Calculations on AlGa2Ir2La2 (space group Cm) with r²SCAN yield a computed energy gap of 0.00 eV.
With WC, we obtain for CoFeNi2 (space group P4/mmm) a computed energy gap of 0.00 eV.
With r²SCAN, we obtain for AlCoNiYZr (space group Pmm2) (superlattice period 1 + 1) a computed energy gap of 0.00 eV.
With HSE06, we obtain for Ta2TiW (space group P4/mmm) a computed energy gap of 0.00 eV.
With PBEsol+DMFT, we obtain for Fe3PdPt (space group I4mm) a computed energy gap of 0.00 eV.
Calculations on CaSe2Y (space group P4/mmm) with HSE06 yield a computed energy gap of 0.00 eV.
Calculations on CdCoLaMgNd (space group Pmmm) (superlattice period 1 + 1) with HSE06 yield a computed energy gap of 0.00 eV.
Calculations on ScInN2 (space group Cmmm) (1 + 1 superlattice) with HSE06 yield a computed energy gap of 2.50 eV.
With vdW-DF-cx, we obtain for IrPtSi2 (space group Pmc21) (superlattice period 1 + 1) a computed energy gap of 0.00 eV.
With WC, we obtain for GeMg2O6Si (space group C2/m) (superlattice period 1 + 1) a computed energy gap of 3.72 eV.
With r²SCAN, we obtain for Co4MgZr (space group F-43m) a computed energy gap of 0.00 eV.
With r²SCAN, we obtain for AsSbSiZn (space group I212121) (superlattice period 1 + 1) a computed energy gap of 0.68 eV.
Calculations on CuGa2Hf4Zn (space group R-3m) with r²SCAN yield a computed energy gap of 0.00 eV.
Calculations on Al2Co3Fe (space group P4/mmm) with LDA yield a computed energy gap of 0.00 eV.
Calculations on Al2CrMoNb2V2 (space group Pmn21) (superlattice period 2 + 2) with PBEsol yield a computed energy gap of 0.00 eV.
With HSE12s, we obtain for CuMg2Ru (space group P4/mmm) a computed energy gap of 0.00 eV.
Calculations on Zr2Ir4SnSi (space group Amm2) (1 + 1 superlattice) with r²SCAN yield a computed energy gap of 0.00 eV.
Calculations on B1 lead sulfide with PBEsol yield a computed energy gap of 0.19 eV. Experimentally, it has a band gap of 0.41 eV (powder, diffuse reflectance).
Calculations on PrNi2In (space group Pmma) with r²SCAN yield a computed energy gap of 0.00 eV.
Calculations on BCW (space group P2/m) (superlattice period 1 + 1) with HISS yield a computed energy gap of 0.00 eV.
With HSE06, we obtain for a sheet of PbAt2 a computed energy gap of 2.69 eV.
Calculations on GeMo2NbSiZr (space group P21) (superlattice period 2 + 2) with r2SCAN+D3(BJ)-ATM yield a computed energy gap of 0.00 eV.
Calculations on chalcopyrite zinc germanium arsenide with HSE06 yield a computed energy gap of 1.03 eV. Measurements on it find a band gap of 1.15 eV.
Calculations on CaMgGeSiN4 (space group P1) (2 + 2 superlattice) with optPBE-vdW yield a computed energy gap of 2.82 eV.
With rSCAN, we obtain for AsIn2P (space group P4/mmm) (superlattice period 3 + 3) a computed energy gap of 0.00 eV.
With HSE06+D3(BJ), we obtain for NbPt2Se6TaTe2 (space group P3m1) (superlattice period 1 + 1) a computed energy gap of 0.00 eV.
Calculations on In2NiPdPt2Y2 (space group P3m1) (superlattice period 1 + 1) with MN12-SX yield a computed energy gap of 0.00 eV.
Calculations on CrIrNi (space group P21/m) with PBEsol+DMFT yield a computed energy gap of 0.00 eV.
With AM05, we obtain for Ca2MoO8W (space group I-4) (superlattice period 1 + 1) a computed energy gap of 3.61 eV.
Calculations on AgAuLa2O4 (space group P2) (superlattice period 2 + 2) with r²SCAN yield a computed energy gap of 1.94 eV.
With HSE06, we obtain for CNbZr (space group P-3m1) (superlattice period 4 + 4) a computed energy gap of 0.00 eV.
With r²SCAN, we obtain for GeIrP (space group Pmn21) a computed energy gap of 0.16 eV.